First-principles data

With SevenNet-0 (machine-learned potential), we obtain for Zn$_2$PbO$_3$ (Immm) (remark: without LO-TO splitting) a highest Γ-point phonon frequency of 476 cm^-1.

With PBEsol+D3, we obtain for AlGa$_2$In$_3$P$_6$ (Pm) (+6.75% shear strain between [010] and [100]) a calculated lowest direct bandgap of 0.924 eV.

Calculations on Mn2Ir2Co2GaSi (P-4m2) (+1.5% biaxial strain in the (001) plane, other dimensions held) with PBEsol+DMFT yield a maximum PM-phase persistent d-shell moment of 3.651 μB and a max. instantaneous d moment of 3.797 μB.

Calculations on Pt$_2$NbLi (P4/mmm) with WC (remark: doubtful) yield a Fermi-surface average of v$_F$ of 5.547 10⁵ m/s.

Calculations on Ge$_2$Te$_3$ (Pnma) with SevenNet-0 (machine-learned potential) (remark: doubtful: it includes the strain energy of another functional's geometry) yield a formation enthalpy of -0.04 eV/atom.

With LDA, we obtain for CHF$_3$ (P6$_3$) (at 3 GPa) (remark: doubtful) an orientationally averaged effective hole mass (harmonic average) of 6.913 m_e.

With HSE06, we obtain for Cd$_2$OSe (I-42d) (at 2 GPa) a calculated E$_{gap}$ of 0.90 eV.

Calculations on Ag$_2$PbC$_2$O$_6$ (P-3) with r2SCAN+rVV10 yield a CBM effective mass of 1.27 m_e.

With PET-MAD-S 1.6 (machine-learned potential), we obtain for BiLuO$_4$ (P2$_1$/c) (-0.5% uniaxial strain along [001]) an atomic volume of 13.0 Å^3/atom.

With r2SCAN+D3(BJ), we obtain for CBr2Se4 (Pna21) a longest C bond length in the first coordination shell of 1.854 Å.

Calculations on C$_6$H$_6$Al$_2$F$_2$O$_4$ (P-1) with rVV10 yield an atomic volume of 10.5 Å^3/atom.

With r2SCAN, we obtain for Ni$_2$MnNb (I4/mmm) (spins parallel) (remark: doubtful) an atomic volume of 12.7 Å^3/atom.

With GLLB-SC, we obtain for Xe (P63/mmc) (at 2 GPa) a CBM effective mass of 0.35 m_e.

Calculations on PtTiZrHfS$_8$ (P2/m) with r2SCAN+rVV10 yield a ρ$_{calc}$ of 5.108 g/cc, a mean NN distance of 2.449 Å, a unit-cell parameter a of 6.065 Å, a lattice parameter b of 3.568 Å, a c-axis lattice parameter of 11.55 Å and a cell angle beta (conventional cell) of 90.72 degrees.

Calculations on WAu8 (I4/mmm) with r2SCAN yield a N(E) within ~0.2 eV of E$_F$ of 0.504 states/eV per atom.

Calculations on N (P-1) (+0.75% uniaxial strain along [010]) with MACE-MPA-0+D3(BJ) (machine-learned potential) yield an elastic strain energy of 0.016 meV/atom and an applied uniaxial stress (σ > 0 for tension) of 0.030 GPa.

Calculations on KSbCl$_4$ (C2/m) with PBEsol+D3 (remark: doubtful: it relaxed to a cell whose proportions differ from the given one's by over 8%) yield an atomic volume of 27.4 Å^3/atom.

Calculations on kesterite Cu2ZnGeS4 (I-4) with HSE06 yield an onset of the high-absorption region (α ≥ 10/μm) of 2.664 eV, a R at 589 nm of 25.64 %, a refractive index at 589 nm of 3.046, an Im(ñ) at 589 nm of 0.129, a refractive index at 193 nm of 2.492 and an Im(ñ) at 193 nm of 1.299. Experimentally, it has a refractive index of 2.65 (at 886 nm, variable-angle spectroscopic ellipsometry).

Calculations on ZnCd$_5$S$_4$Te$_2$ (P3m1) with HSE06 yield a CBM effective mass of 0.14 m_e.

Calculations on Ni$_7$PdPt$_4$ (P-1) with EAM (force field) yield an atomic volume of 12.3 Å^3/atom.

With MACE-MPA-0 (machine-learned potential), we obtain for Zn$_4$ZrHf (Immm) an atomic volume of 17.1 Å^3/atom.

With PBEsol, we obtain for AlY$_3$ (Pm-3m) a N(E) within ~0.4 eV of E$_F$ of 1.084 states/eV per atom.

Calculations on Li$_4$RbCsAs$_2$ (Pmm2) with SG4 yield a Debye temperature from elastic wave velocities of 216.8 K.

Calculations on Ba2RuZnN (P4/mmm) with HSE06 yield a B$_0$ of 59 GPa.